We ran PET-OMat-S (machine-learned potential) on Mo2Cr2CN3 [P3m1] and found that its E_form is -0.4 eV atom⁻¹.
When delafossite AgInO2 [R-3m] (-0.5% biaxial strain in the (0001) plane) is calculated with DFT-PBEsol, the lattice parameter along the a axis is 3.263 Å, the length of lattice vector c is 18.87 Å, the crystal density is 7.293 g/cm3, the average nearest-neighbour interatomic distance is 2.090 Å, the d_min(O–first shell) is 2.063 Å and the maximum first-shell O–neighbour separation r_max is 2.172 Å. In the lab, unstrained AgInO2 (R-3m) shows a = 3.277, c = 18.878 Å (diffraction).
When CoPdPt2Ge2Si2 [I4mm] is calculated with DFT-PBEsol, the density of states within about 0.2 eV of the Fermi energy is 0.211 states/eV per atom.
When ordered W0.5Mo0.5S0.25Se1.75 [Pm] is calculated with r²SCAN+D3(BJ) (remark: doubtful), the m_e* is 0.54 m_0.
When ZrTaC2 [R-3m] is calculated with PET-OMat-S (machine-learned potential), the mean atomic volume is 12 Å3/atom.
We ran DFT-PBEsol on ordered HgSe0.5Te0.5 [P3m1] (uniaxial [11-20] strain of -2.4%) and found that its mean atomic volume is 32 Å3/atom.
When MoTaSi2 [R-3m] is calculated with DFT-PBEsol, the density of states within about 0.2 eV of the Fermi energy is 0.901 states/eV per atom and the average v_F is 3.697 10⁵ m/s.
When ordered Mg0.5Cd0.5Sn0.5Ge0.5O3 [R3] is calculated with HSE06@PBE, the theoretical electronic band gap is 3.2 eV.
We ran DFT (r2SCAN) on Cr6Cu2CN [Fm-3m] and found that its mean atomic volume is 11 Å3/atom.
When InGa2BP4 [P3m1] (P3m1 ordering, 40% unlike pairs) is calculated with DFT-PBE, the mean atomic volume is 20 Å3/atom.
When SrAg4PBi [R3m] is calculated with DFT-PBE, the theoretical electronic band gap is 0.0 eV.
When ordered Ga2Se0.5Te2.5 [R-3m] is calculated with optB88-vdW, the mean atomic volume is 27 Å3/atom.